WSeICl2 (Immm)
functional: r2SCAN+rVV10
density: 5.73 g/cm³
energy above competing phases: -20 meV/atom
cohesive energy: 3.80 eV/atom

KMg4Ge2Sb (P4/mmm, no. 123)
functional: r2SCAN meta-GGA
net moment: 0.00 μB per atom

Tl2Cu2SnS4 (Ibam, no. 72)
functional: DFT (PBE)
net moment: 0.00 μB per atom

SrP2O4F4 (C2/c)
functional: r2SCAN+rVV10
net moment: 0.00 μB per atom

rock-salt PbTe (Fm-3m)
functional: r2SCAN meta-GGA
net moment: 0.00 μB per atom

RbLuF4 (P4/mmm, no. 123)
functional: r2SCAN meta-GGA
volume: 15.8 Å³ per atom

ZnSb6O13 (R3, no. 146)
functional: r2SCAN meta-GGA
volume: 14.2 Å³ per atom

2H-tungsten ditelluride
functional: DFT (PBE)
volume: 28.2 Å³ per atom

ZrCo6Ge6 (P6/mmm, no. 191)
functional: r2SCAN meta-GGA
density: 8.72 g/cm³
energy above competing phases: 59 meV/atom
cohesive energy: 4.59 eV/atom
states at Fermi level: 0.52 per eV per atom
measured: density = 8.45 g/cm³

CsRuTeO6 (Imma, no. 74)
functional: r2SCAN+rVV10
density: 5.83 g/cm³
energy above competing phases: -22 meV/atom
cohesive energy: 4.39 eV/atom

Mn3GeB (Pm-3m)
functional: r2SCAN meta-GGA
density: 5.97 g/cm³
energy above competing phases: 218 meV/atom
cohesive energy: 4.03 eV/atom
states at Fermi level: 0.47 per eV per atom

LaOF (lanthanum oxyfluoride) (P-62m, no. 189)
functional: r2SCAN meta-GGA
volume: 14.6 Å³ per atom
measured: LaOF (R-3m): volume = 15.96 Å³/atom (diffraction)

LiGaW2O8 (P2/c, no. 13)
functional: r2SCAN meta-GGA
net moment: 0.00 μB per atom

ScCuSi (P63mc)
functional: r2SCAN meta-GGA
density: 4.83 g/cm³
cohesive energy: 4.89 eV/atom
states at Fermi level: 0.12 per eV per atom
measured: ScCuSi (TiNiSi type, Pnma): density = 4.81 g/cm³ (X-ray density, X-ray diffraction)

cubic antiperovskite Mg3PN
functional: r2SCAN+rVV10
energy of formation: -0.91 eV per atom

pyrite-type silica
functional: r2SCAN meta-GGA
density: 4.55 g/cm³
energy above competing phases: 543 meV/atom
cohesive energy: 5.93 eV/atom
measured: SiO2 (amorphous, quartz glass): density = 2210 kg/m³ (293 K); SiO2 (phase not stated): cohesive energy = 6.43 eV per atom (heats of formation)

NaAgTe (P-6m2)
functional: HSE06 hybrid DFT
calculated least direct gap: 0.98 eV

CrRu2Os2 (P6_3/mmc, no. 194)
functional: r2SCAN meta-GGA
volume: 13.7 Å³ per atom

BaCa2Br6 (Pbcn, no. 60)
functional: r2SCAN+rVV10
net moment: 0.00 μB per atom

AgNiF6 (P-1)
functional: r2SCAN+U
volume: 12.0 Å³ per atom

Cs2KCd3P3 (P-62m, no. 189)
functional: r2SCAN meta-GGA
energy of formation: -0.45 eV per atom

ScB3C (Cmmm)
functional: r2SCAN meta-GGA
energy of formation: -0.39 eV per atom

YMn6Ga2Al4 (Amm2, no. 38)
functional: r2SCAN meta-GGA
energy of formation: -0.28 eV per atom

VICl (P2_13, no. 198)
functional: r2SCAN+U+rVV10
volume: 24.5 Å³ per atom